Computed values

YAsTe (No. 129), neutral V(Te), 48-atom cell, from the pure elements by DFT (LDA) (remark: doubtful: it includes the strain energy of another functional's geometry) -> defect formation enthalpy ΔHf 1.97 eV
BiSrSe2F (No. 129), atomically thin sheet, 1 layer by HISS -> computed minimum vertical band gap 1.205 eV, hole eff. mass (directional harmonic avg.) 0.088 m_e
γ-TeO2, (100) slab, 6.4 Å film by HISS -> electron affinity 3.38 eV
FeAsO4 (No. 5) by DD-RSH-CAM -> computed largest energy gap near the Fermi level 7.688 eV, computed occupied-unoccupied gap 7.688 eV, highest spin moment of any atom 4.281 Bohr magnetons; vs lab value: FeAsO4 (P21/c): ordered moment 4.01 μB (for Fe, 4.2 K, time-of-flight neutron powder diffraction)
AuSrSi (No. 194), neutral Si(Au), 24-atom cell by DFT (r2SCAN) -> mean radial shift ⟨Δr⟩ of the defect's first neighbours (negative if inward) -0.072 angstrom, largest displacement magnitude among host-lattice atoms 0.072 angstrom
ordered CuI0.5Cl0.5 (No. 115) by SevenNet-0 (machine-learned potential) -> maximum zone-centre vibrational frequency of the computational cell 200.2 cm^-1
V2CGe (No. 160), (11-20) slab, 7.4 Å film by DFT (PBEsol) -> DOS within ~0.2 eV of EF 0.761 states/eV per atom, spin polarisation of the electronic states near the Fermi level 14.81 %, highest spin moment of any atom 0.481 Bohr magnetons
Zn2Zr3O (No. 213), (001) slab, 7.2 Å film by DFT (LDA) (remark: doubtful: it includes the strain energy of another functional's geometry) -> surface energy per unit area 2.02 J m⁻²
BiNa3 (No. 165), (10-10) slab, 13.5 Å film by r2SCAN+D4 -> ionization potential 3.55 eV
Fr2AsOF5 (No. 107) by hybrid DFT (HSE06) -> computed energy band gap 5.18 eV
FeMn2Sr3O9 (No. 156), neutral V(Sr) (site 2 of 3), 45-atom cell by r2SCAN+rVV10 -> DOS within ~0.4 eV of EF 0.237 states/eV per atom, spin polarisation of the electronic states near the Fermi level 25.02 %, total magnetic moment per cell 10.06 Bohr magnetons, highest spin moment of any atom 2.694 Bohr magnetons
AuAg3Se2 (No. 155), (10-10) slab, 6.3 Å film by hybrid DFT (HSE06) -> computed energy band gap 1.88 eV; vs lab value: bulk AuAg3Se2 (I4132): band gap 0.9 eV (powder, diffuse reflectance)
ordered Sc0.4In0.6N (No. 160) by r2SCAN+D3(BJ)-ATM+SOC (remark: doubtful: it includes the strain energy of another functional's geometry) -> E_form -0.83 eV/atom
A15 Mo3Al (Pm-3n), Co substituting for Mo, 4.17% Co by TM -> DOS within ~0.4 eV of EF 0.544 states/eV per atom
Ta5Sr2O9 (No. 123) by DFT (r2SCAN) -> DOS within ~0.4 eV of EF 0.157 states/eV per atom
MoCu2Se4 (No. 121), atomically thin sheet, 3 layers by r2SCAN+rVV10 -> mean nearest-neighbor separation 2.373 angstrom, z_max − z_min of the atomic positions 13.55 angstrom, mean spacing of neighbouring layers 5.373 angstrom